Calculations on Cu8In7VSe8S8 (C2) with r2SCANh yield a formation energy from the elements of -0.67 eV atom⁻¹.
Calculations on a CrFe4(015) slab (Fmmm, orthorhombic) with r2SCAN yield a WF of 3.86 eV.
Calculations on Mn4C (Pm-3m) with r2SCAN yield a formation energy from the elements of -0.08 eV atom⁻¹.
With r2SCAN+U, we obtain for Fe21O23 (P1) a formation energy from the elements of -1.47 eV atom⁻¹.
Calculations on PN9S (P2_1/c, monoclinic) with HSE06 yield a theoretical VBM–CBM gap of 4.39 eV.
Calculations on perovskite CaMoO3 with HSE06, on the structure from r2SCAN+U, of the electrons alone, at long wavelengths yield a n_max − n_min of 0.527 and a refr. index of 2.670.
Measurements on As2S3 (P21/c) find a volume of 23.14 Å³/atom (diffraction). Calculations on arsenic trisulfide (As2S3) (Pnma, orthorhombic) with HSE06+D3 yield an average volume per atom of 20.3 Å3/atom.
In experiments on GaSb0.75As0.25 (alloy, F-43m), the band gap is 0.68 eV (polycrystal, 300 K, optical). With HSE06, we obtain for ordered GaSb0.75As0.25 (I-42m, tetragonal) a theoretical Eg (direct) of 0.88 eV and a theoretical SOC-corrected band gap of 0.66 eV.